Computed values

We ran PBEsol on Ga₄AlPAs₄ (R3m) (under biaxial strain of -1% in the (0001) plane) and found that its lattice strain Δd/d_0 of the (0001) planes is 0.486 %.
When ordered Ga₀.₅Al₀.₅N (P3m1) ([112̄0] axis strained uniaxially by -0.75%) is calculated with LDA, the static dielectric constant κ is 9.1.
When Ba₃SrTa₂O₉ (P3̄m1) (under biaxial strain of -1% in the (112̄0) plane) is calculated with HSE06@PBE, the calculated band gap is 5.17 eV.
When ZrNi6Ge3Si3 (P-6m2) is calculated with PET-OMat-S (machine-learned potential), the G_Hill is 69.34 GPa, the Hill-averaged Young's modulus is 180.8 GPa, the elastic tensor component C11 is 219.2 GPa, the elastic tensor component C12 is 103.5 GPa, the elastic tensor component C13 is 104.5 GPa and the elastic tensor component C33 is 343.4 GPa.
We ran B3LYP on GeSi3 (P-4m2) (-3% biaxial strain in the (100) plane) and found that its calculated band gap is 1.33 eV.
We ran HSE06 on tapiolite FeTa₂O₆ (NM calculation) and found that its calculated E_g^dir is 2.242 eV.
We ran SCAN on Pb₂TiSnO₆ (P4/mmm) (remark: doubtful) and found that its electron effective mass m* is 0.76 m₀.
When Ba2ZrTiO6 (Fm-3m) (started as R3m) is calculated with HSEsol, the calculated E_g^dir is 3.794 eV.
We ran PBE on ordered Sn₀.₅Ge₀.₅O₂ (P2₁/c) (under biaxial strain of +2% in the (001) plane) and found that its cell length a is 5.652 Å, its b-axis lattice constant is 4.787 Å, its cell parameter along the c axis is 5.522 Å, its density is 6.186 g/cm³, its mean nearest-neighbour (NN) spacing is 1.937 Å and its shortest Sn–neighbor distance in the first coordination shell is 2.054 Å.
When Hf₂SiN₄ (Cc) is calculated with PBEsol, the average volume per atom is 11.5 Å³ per atom.
We ran PBE+D3(BJ) on ZrPtS₄ (P2/m) (under biaxial strain of -1.5% in the (100) plane) and found that its electron effective mass m* is 0.46 m₀.
When CoNi3Si8 (C2/m) (-1% uniaxial strain along [010]) is calculated with PBE, the average volume per atom is 13.3 Å³ per atom.
When W (Fm3̄m) is calculated with PBE, the average volume per atom is 16.4 Å³ per atom. In the lab, W (Im-3m) shows a volume of 15.85 Å³/atom (diffraction).
We ran r2SCAN on ScI₃O₉ (P6₃) (remark: without LO-TO splitting) and found that its maximum zone-center phonon frequency (no LO-TO splitting) is 850 cm^-1.
When CdMnSeTe (R3m) (FM ordering) is calculated with PBE, the total magnetic moment per atom is 1.25 μ_B/atom.
When ordered Ta₀.₂₅Nb₀.₇₅N (C2/m) (P = 2.5 GPa) is calculated with r2SCAN, the cell length a is 10.30 Å, the b-axis lattice constant is 3.089 Å, the cell parameter along the c axis is 5.461 Å, the density is 9.992 g/cm³, the mean nearest-neighbour (NN) spacing is 2.148 Å and the shortest Nb–neighbor distance in the first coordination shell is 2.194 Å.